First-principles data

HSE run on magnesium germanium nitride (MgGeN2) (P3m1, trigonal) finished: computed Eg (direct) = 1.443 eV [observed: MgGeN2 (Pna21): band gap = 4.28 eV (film, optical transmittance)]
r2SCANh+SOC run on cubic thorium(IV) oxide, (001)-plane biaxial strain: +1% finished: computed Eg (direct) = 5.833 eV [observed: unstrained ThO2 (Fm-3m): band gap = 5.75 eV]
r2SCANh run on O8Si3Ti (Cmmm, orthorhombic), (100)-plane biaxial strain: -2.4% finished: computed Eg (direct) = 3.456 eV
GGA-PBEsol run on Ba2O6SnTi (Fm-3m, cubic), lattice parameters set to Ba2ZrSnO6 values finished: computed Eg (direct) = 2.358 eV
GW (G0W0@PBE) run on AlGa3N4 (P3m1, trigonal), uniaxial ε_[0001] = -2.25%, ε⊥ = 0 finished: computed Eg (direct) = 3.525 eV [observed: AlGa3N4 (alloy, P63mc): band gap = 3.95 eV (film, 106 nm, 300 K, spectroscopic ellipsometry)]
HSEsol run on Cu7O4Tl (P2/m, monoclinic) finished: computed Eg (direct) = 1.629 eV
PBE0@PBE run on AsSSbTe2, atomically thin sheet, biaxial in-plane strain ε = -1% finished: computed Eg (direct) = 1.874 eV
GGA-PBE run on TiSi2O6 (C2), -3% biaxial strain in the (001) plane finished: computed Eg (direct) = 4.378 eV